{"compound": "TaSc2Ru3", "space_group": "P4/mmm", "method": "PET-MAD-S 1.6 (machine-learned potential)", "lowest zone-center optical phonon frequency (negative if imaginary) [cm^-1]": 84.27}
{"compound": "Ni3Sn", "space_group": "I4/mmm", "method": "WC", "lowest zone-center optical phonon frequency (negative if imaginary) [cm^-1]": 153.2}
{"compound": "alpha-cristobalite GeO2", "expt.": "GeO2 (P42/mnm): electronic permittivity = 4.1 (in the basal plane); GeO2 (amorphous): refractive index = 1.607 (at 589 nm); GeO2 (hexagonal, P3121): size of the birefringence = 0.04", "method": "r2SCAN", "lowest zone-center optical phonon frequency (negative if imaginary) [cm^-1]": 71.53, "mean high-frequency relative permittivity": 2.777, "orientationally averaged refractive index in the long-wavelength limit": 1.666, "ne − no": -0.005}
{"compound": "TaSi", "space_group": "Cmcm", "method": "HISS", "lowest zone-center optical phonon frequency (negative if imaginary) [cm^-1]": 153.4}
{"compound": "HgCd2O3", "space_group": "R-3m", "method": "PBEsol", "lowest zone-center optical phonon frequency (negative if imaginary) [cm^-1]": 65.12}
{"compound": "NiPt", "space_group": "R-3m", "system": "(11-20) biaxial strain, ε∥ = +1%, ε⊥ = 0", "method": "MEAM (force field)", "lowest zone-center optical phonon frequency (negative if imaginary) [cm^-1]": 131.6}
{"compound": "Sn2CdMgP2As2", "space_group": "P1", "system": "uniaxial [100] strain of +1.5%", "method": "PET-OMat-S (machine-learned potential)", "lowest zone-center optical phonon frequency (negative if imaginary) [cm^-1]": 58.18}
{"compound": "Bi2SnPbK2", "space_group": "P3m1", "method": "HSE06", "lowest zone-center optical phonon frequency (negative if imaginary) [cm^-1]": 24.37}